Task: estimate the r2SCAN meta-GGA result for SrInRuO5 (C2/c).
Answer: E$_{f}$ -1.89 eV/atom

Q: What does r2SCAN meta-GGA give for MnFe2B4 (Immm)?
A: The largest local moment is 2.42 Bohr magnetons, the magnetization is 0.00 T, the absolute DOS spin polarization at E$_{F}$ is 0.00 % and the E(lowest non-FM order) − E(FM) is -34 meV per magnetic atom.

Q: What does r2SCAN meta-GGA give for Pd$_{5}$VS (P4/mmm, No. 123)?
A: The B$_{0}$ is 159 GPa.

When NaGaH4 (Cmcm) is measured, the volume is 13.32 Å³/atom (diffraction).
Q: What does r2SCAN meta-GGA give for sodium gallium hydride (P2$_{1}$/c, No. 14)?
A: The average volume per atom is 10.1 Å^3/atom.

Task: estimate the r2SCANh result for TiPdO$_{4}$ (I$\bar{4}$m2, No. 119).
Answer: average volume per atom 11.6 Å^3/atom

Q: What does r2SCAN+DMFT at 600 K with a fixed double counting, paramagnetic give for Rh$_{2}$VSc (Fm$\bar{3}$m, No. 225) (double counting: fixed, bands: r2scan, kelvin: 600)?
A: The paramagnetic DMFT band gap is 0.0 eV, the maximum persistent local moment μ$_{loc}$ (one Cartesian component, paramagnetic DMFT) is 1.45 Bohr magnetons and the highest DMFT-calculated instantaneous local moment along the quantization axis is 2.28 Bohr magnetons.

Q: What does r2SCAN+rVV10 give for the (012) surface of C26H26O2N10S14 (P-1)?
A: The specific surface energy is 0.16 J m-2.

Task: estimate the r2SCAN meta-GGA result for HgTeS$_{3}$ (P2$_{1}$, No. 4).
Answer: average volume per atom 27.4 Å^3/atom

Q: What does r2SCAN+rVV10 give for VAu5BeSb3 (Fmmm)?
A: The E$_{f}$ is -0.07 eV/atom.

Q: What does r2SCAN meta-GGA give for Cr4Al (R-3m)?
A: The G is 124 GPa and the Young's modulus (Y) is 273 GPa.

Task: estimate the r2SCAN+rVV10 result for Bi$_{15}$Mn$_{7}$Ca$_{38}$N$_{15}$ (C2/m, No. 12).
Answer: average volume per atom 21.8 Å^3/atom

Q: What does r2SCAN+rVV10 give for Mg$_{2}$LaAsS$_{5}$ (C2, No. 5)?
A: The average volume per atom is 20.7 Å^3/atom.

Task: estimate the r2SCAN+U result for Fe$_{2}$Zn$_{8}$O$_{11}$ (P2, No. 3).
Answer: magnetic moment per atom 0.00 μB per atom

Task: estimate the r2SCAN meta-GGA result for LiSi3BO8 (P1).
Answer: average volume per atom 11.3 Å^3/atom

Task: estimate the r2SCAN+U result for FeSiO3 (Pbca).
Answer: magnetic moment per atom 0.00 μB per atom

Task: estimate the r2SCAN meta-GGA result for Ta$_{3}$ScN$_{6}$ (Pmc2$_{1}$, No. 26).
Answer: density ρ 10.96 g/cm3, energy relative to the most stable decomposition products 151 meV per atom, cohesive energy 6.97 eV/atom and DOS at the Fermi level 0.07 per eV per atom